PdPt₅Ge₃ [No. 38] | SCAN+rVV10 | theoretical band gap: 0.0 eV
Mg3Zn5S6Se2 [P3m1], on the lattice of Cd3Zn5S6Se2 | M08-HX | theoretical minimum direct band gap: 5.035 eV
ScPtAgAl [No. 216] | HLE17 | electronic density of states near the Fermi level (within about 0.2 eV): 0.602 states/eV per atom | ⟨vF⟩: 4.779 10⁵ m/s
rocksalt nickel oxide | LDA (VWN) (remark: doubtful) | magnetic moment: 0.2 μ_B/atom
Cs₂H₂SSe [No. 2], 1.5 GPa | AM05 | theoretical minimum direct band gap: 2.815 eV
Nb₂Cu [No. 194], 20 GPa | LDA | volume per atom: 14 Å³ per atom
V₂Ir [No. 139] | PET-OMat-S (machine-learned potential) | heat of formation: -0.4 eV atom⁻¹
hexagonal iron germanide, +1.6% [112̄0] uniaxial strain | MACE-MPA-0 (machine-learned potential) | volume per atom: 14 Å³ per atom [measured: unstrained FeGe (P213): volume = 12.89 Å³/atom (diffraction)]
Y₄In₂O [No. 11], -2% (001) biaxial strain | r2SCAN | theoretical band gap: 0.0 eV
L12 AgCu3 [Pm-3m] | PBEsol | GH: 51.33 GPa | polycrystalline Young's modulus (Hill): 138.4 GPa | elastic constant C11: 188.8 GPa | elastic constant C12: 134.0 GPa | elastic constant C44: 78.04 GPa | νH: 0.348
VCu₃ [No. 221] | PBEsol | heat of formation: 0.3 eV atom⁻¹
C₈H₃₂B₆CrO₂ [No. 14], 1.5 GPa | HSE06 (remark: not the ground state; doubtful: the cells may be in different spin or electronic states, so their differences needn't come from the stated change) | effective mass of electrons: 4.50 mₑ
Gd₃YCd₁₂ [No. 187] | r2SCAN | heat of formation: -0.3 eV atom⁻¹
Ta₇V [No. 47], +0.8% (100) biaxial strain | r2SCAN | electronic density of states near the Fermi level (within about 0.2 eV): 1.324 states/eV per atom | strain energy Es: 1.685 meV/atom | average in-plane stress (tensile positive): 1.964 GPa
Hf2ReRh [P4/mmm] | PBEsol | electronic density of states near the Fermi level (within about 0.2 eV): 0.316 states/eV per atom | GH: 92.73 GPa | polycrystalline Young's modulus (Hill): 243.0 GPa | elastic constant C11: 364.9 GPa | elastic constant C12: 150.0 GPa | elastic constant C13: 132.6 GPa
Co2Ni2SnGe [Pmc21] | r2SCAN | electronic density of states near the Fermi level (within about 0.4 eV): 0.481 states/eV per atom | spin polarization near the Fermi level: -21.79 % | largest atomic spin magnetic moment: 1.365 Bohr magnetons